At the PBEsol level, tetragonal SrCaAu$_4$O$_8$ (strontium calcium gold oxide) in No. 82 shows a cell volume per atom of 13.3 Å^3/atom.
According to HSE06@PBE, a sheet of β-InSe in P63/mmc (2 layers) has a calculated energy band gap of 1.66 eV. Experimentally, bulk InSe (P63/mmc) has a band gap of 1.34 eV (single crystal, 17 K, optical absorption edge).
At the LDA level, triclinic ZnHg$_3$CdMgTe$_6$ in No. 1 shows a heat of formation of -0.32 eV per atom.
According to RPBE+D3, cubic strontium stannate has a speed of sound (longitudinal, polycrystalline) of 6.413 km s⁻¹, a transverse elastic wave velocity in the polycrystal of 3.751 km s⁻¹ and a θ$_D$ from elastic constants of 513.0 K.